When Sr4Sb2S (I4/mmm) is calculated with SevenNet-l3i5 (machine-learned potential), the E_f is -1.3 eV per atom.
When CoAu2Sr2O2Se2 (I4/mmm) is calculated with PBEsol, the net magnetization is 0.3 μ_B/atom.
We ran DD-r2SCANH on BeMg4Se5 (I-4) and found that its calculated lowest direct band-gap energy E_dir is 4.510 eV.
When HgBe3Se4 (P-43m) is calculated with r2SCAN, the direction-averaged hole mass m_h (harmonic mean) is 0.381 m_0, the arithmetic mean of the Voigt and Reuss shear moduli is 34.61 GPa, the modulus of elasticity (Hill average) is 89.30 GPa, the C11 is 106.3 GPa and the C12 is 53.30 GPa.
We ran SevenNet-l3i5 (machine-learned potential) on CdNa2Br4 (Cmmm) and found that its volume is 31 Å3/atom.
When MnAl2TiO6 (R3) is calculated with evGW0@r2SCAN (remark: not the ground state), the calculated band gap is 4.0 eV.
We ran PET-OMAD-S (machine-learned potential) on ZnGeN2 (R-3m) (remark: without LO-TO splitting) and found that its ω_max(Γ) is 882 1/cm. In experiments on ZnGeN2 (Pna21), the highest zone-centre phonon is 785.9 cm⁻¹ (single crystal, polarized micro-Raman).
When Cd8SeTe7 (Pmm2) (on the lattice of Hg8SeTe7) is calculated with r2SCAN, the elastic Debye temperature θ_D is 163.9 K.